First-principles data

As measured, SrCuSn2 (Cmcm) has a volume of 25.24 Å³/atom (diffraction). r2SCAN gives SrCuSn2 (Cmcm, orthorhombic) a V/N of 25 Å3/atom. r2SCAN gives the (01-12) surface of Ga2Hf5N3 (R-3m) a work function of 3.4 eV. DD-r2SCANH with spin-orbit coupling gives LaSbS3 (P2_1/c, monoclinic) a calculated energy gap of 2.8 eV. r2SCAN predicts that Sc3Pt7Si4 (C2/m) has a heat of formation of -1.1 eV per atom.